Simulation summary

We ran r2SCAN+D3(BJ) on SbOBr (P4/nmm, #129) and found that its volume is 19.7 Å³ per atom.

We ran HSE03 on ZrMo (P4/nmm, #129) and found that its volume is 18.8 Å³ per atom.

We ran rSCAN on RbSrSb (P4/nmm) and found that its volume is 46.2 Å³ per atom.

When Hf2InC (R3m) is calculated with HSE06 hybrid DFT, the volume is 17.7 Å³ per atom.

When MgCu2SnSe3Te (Cm, #8) is calculated with LDA+U, the volume is 24.2 Å³ per atom.

When ordered Ba0.5Ca0.5Pd2Zn2 (Cmmm, #65) is calculated with HSE06 hybrid DFT, the volume is 20.4 Å³ per atom.

We ran DFT-LDA on MgCdSnS3 (P3m1, #156) and found that its volume is 19.8 Å³ per atom.

When Ta2NbAu (P4/mmm, #123) is calculated with DFT-LDA, the volume is 17.0 Å³ per atom.

When Mg3ZnO4 (P-6m2) is calculated with r2SCAN meta-GGA, the volume is 11.0 Å³ per atom.

When CuO (P42/mmc) (-0.8% uniaxial strain along [100]) is calculated with PET-MAD-S 1.6 (machine-learned potential), the volume is 10.6 Å³ per atom. When unstrained CuO (C2/c) is measured, the volume is 9.85 Å³/atom (diffraction).

We ran OFR2 on Ti2VCu (P42/mmc, #131) and found that its volume is 14.2 Å³ per atom.

We ran PET-OMat-S (machine-learned potential) on La2Ir (P-3m1, #164) and found that its volume is 35.0 Å³ per atom.

When ordered Mo0.5W0.5Pt4 (P4/m, #83) is calculated with LAK, the volume is 15.8 Å³ per atom.

We ran HSE06 hybrid DFT on Ag3SO4F (P-43m, #215) and found that its volume is 14.4 Å³ per atom.

When Pt3In (R-3m, #166) is calculated with r2SCAN meta-GGA, the volume is 16.2 Å³ per atom. As measured, Pt3In (Pm-3m) has a volume of 15.86 Å³/atom (diffraction).

We ran HSE12s on SrHg2Mg2 (I4/mmm, #139) and found that its volume is 27.1 Å³ per atom.

We ran r2SCAN meta-GGA on Sc2TaRu3Si3 (Amm2, #38) and found that its volume is 15.1 Å³ per atom.

We ran r2SCAN meta-GGA on ordered Ge0.25Si0.75 (C2/m, #12) and found that its volume is 20.7 Å³ per atom.

When Li2NaTaS4 (P-42m, #111) (+4.5% biaxial strain in the (001) plane) is calculated with MACE-MPA-0 (machine-learned potential), the volume is 34.9 Å³ per atom.

When Ca2Pd2CoNiP4 (C222, #21) is calculated with r2SCAN meta-GGA, the volume is 15.4 Å³ per atom.

When Al3Zr (P4/mmm, #123) is calculated with DFT (PBEsol), the volume is 17.7 Å³ per atom. As measured, Al3Zr (I4/mmm) has a volume of 17.28 Å³/atom (diffraction).

We ran r2SCAN meta-GGA on BaAlCuAs2 (I-4m2) and found that its volume is 22.1 Å³ per atom.

When MgCd2S3 (P-3m1, #164) (-1.5% biaxial strain in the (0001) plane) is calculated with r2SCAN meta-GGA, the volume is 19.1 Å³ per atom.

When orthorhombic ZnSiN2 (-0.5% biaxial strain in the (001) plane) is calculated with r2SCAN meta-GGA, the volume is 10.2 Å³ per atom.

When V4GeTe8 (F-43m, #216) is calculated with r2SCAN meta-GGA (remark: doubtful), the volume is 27.0 Å³ per atom.

We ran r2SCAN meta-GGA on CoSb3 skutterudite (at 0.5 GPa) and found that its volume is 23.1 Å³ per atom. Measurements on CoSb3 (Im-3) at ambient pressure find a volume of 23.05 Å³/atom (diffraction).

We ran PET-OMat-S (machine-learned potential) on AgNiZn2 (P4/mmm) and found that its volume is 14.0 Å³ per atom.

We ran rVV10 on VMoSe4 (P-6m2, #187) and found that its volume is 21.3 Å³ per atom.

We ran AM05 on Pd2AgB (R3m, #160) and found that its volume is 13.6 Å³ per atom.

We ran SG4 on NaLi2Bi (R3m, #160) and found that its volume is 25.3 Å³ per atom.

When WPd4 (R-3m, #166) is calculated with HISS, the volume is 15.0 Å³ per atom.

We ran HSE06 hybrid DFT on LiAgSe (Cmme, #67) and found that its volume is 22.2 Å³ per atom.